Simulation summary

Crystal	Symmetry	Case	Theory	Remark	Result	experimental value
PbAgBi	P63mc	-	hybrid DFT (HSE06)	-	electronic density of states near the Fermi level (within about 0.2 eV) 0.213 states/eV per atom; Hill shear modulus 14.92 GPa; Hill Young's modulus EH 40.42 GPa; elastic stiffness constant C11 71.19 GPa; elastic stiffness constant C12 47.79 GPa; elastic stiffness constant C13 36.96 GPa	-
B1 ZrN	-	+2.4% uniaxial strain along [001]	DFT (PBEsol)	-	electronic density of states near the Fermi level (within about 0.2 eV) 0.333 states/eV per atom; ⟨vF⟩ 10.01 10⁵ m/s; polarization-averaged intraband plasma energy 8.814 eV; intraband plasma energy for polarisation parallel to the basal plane 8.910 eV; Drude plasma energy ħω_p along the c axis 8.617 eV; ρ0λ averaged over transport directions 6.651 10⁻¹⁶ Ω m²	ZrN (Fm-3m): plasma energy = 8.08 eV (film, Drude-Lorentz fit to a published dielectric function), plasma energy = 7.35 eV (film, 295 K, Drude-Lorentz fit to published optical spectra)
YTaAs	I4/mmm	+0.75% biaxial strain in the (001) plane	optB88-vdW	-	electronic density of states near the Fermi level (within about 0.2 eV) 0.658 states/eV per atom; E_strained − E_unstrained 1.789 meV/atom; avg. in-plane stress (+ = tension) 1.863 GPa	-
BaAuAgGe2	I-4m2	-	HSE03	-	electronic density of states near the Fermi level (within about 0.2 eV) 0.329 states/eV per atom	-
Zn4NiAu	P4/mmm	on the lattice of Pt4NiAu	DFT (r2SCAN)	-	electronic density of states near the Fermi level (within about 0.2 eV) 0.359 states/eV per atom	-
B27 TiSi	-	-	LDA (VWN)	-	electronic density of states near the Fermi level (within about 0.2 eV) 0.317 states/eV per atom	-
NbS	P-6m2	+1% biaxial strain in the (10-10) plane	hybrid DFT (HSE06)	-	electronic density of states near the Fermi level (within about 0.2 eV) 0.519 states/eV per atom; ⟨vF⟩ 6.791 10⁵ m/s; E_strained − E_unstrained 3.228 meV/atom; avg. in-plane stress (+ = tension) 3.398 GPa	-
Ti5Cu	Cmmm	-	DFT (r2SCAN)	-	electronic density of states near the Fermi level (within about 0.2 eV) 1.365 states/eV per atom	-
In2AlP2As	P-3m1	-	DFT (r2SCAN)	-	electronic density of states near the Fermi level (within about 0.2 eV) 0.404 states/eV per atom; polarization-averaged intraband plasma energy 4.988 eV; intraband plasma energy for polarisation parallel to the basal plane 5.038 eV; Drude plasma energy ħω_p along the c axis 4.887 eV; ρ0λ averaged over transport directions 15.06 10⁻¹⁶ Ω m²; basal-plane resistivity scaling figure of merit (ρ0λ) 14.53 10⁻¹⁶ Ω m²	-
TiMo5Ge2	P-4m2	-	DFT (PBEsol)	-	electronic density of states near the Fermi level (within about 0.2 eV) 0.463 states/eV per atom; Hill shear modulus 127.3 GPa; Hill Young's modulus EH 324.2 GPa; elastic stiffness constant C11 449.6 GPa; elastic stiffness constant C12 131.9 GPa; elastic stiffness constant C13 136.8 GPa	-
LaZrCo2Si2	P-3m1	-3% biaxial strain in the (0001) plane	AM05	-	electronic density of states near the Fermi level (within about 0.2 eV) 0.926 states/eV per atom	-
TiPd2Zn3	P4mm	-	LDA (VWN)	-	electronic density of states near the Fermi level (within about 0.2 eV) 0.626 states/eV per atom; spin polarization near the Fermi level -5.35 %; maximum site-projected spin moment 0.324 μB	-
Hf2GaO	P63/mmc	-	r²SCAN-L	-	electronic density of states near the Fermi level (within about 0.2 eV) 0.588 states/eV per atom	-
Sc2PBi	P63/mmc	at 1 GPa	HISS	-	electronic density of states near the Fermi level (within about 0.2 eV) 0.189 states/eV per atom	-
La2NiCu	Amm2	on the lattice of La2PdCu	DFT (r2SCAN)	-	electronic density of states near the Fermi level (within about 0.2 eV) 0.964 states/eV per atom; ⟨vF⟩ 3.262 10⁵ m/s	-
Ba2SrRuO6	I4/m	-1.5% biaxial strain in the (001) plane, other dimensions held	DFT (r2SCAN)	not the ground state	electronic density of states near the Fermi level (within about 0.2 eV) 0.426 states/eV per atom; spin polarization near the Fermi level 99.99 %; maximum site-projected spin moment 1.181 μB; E_strained − E_unstrained 5.378 meV/atom; avg. in-plane stress (+ = tension) -3.997 GPa	-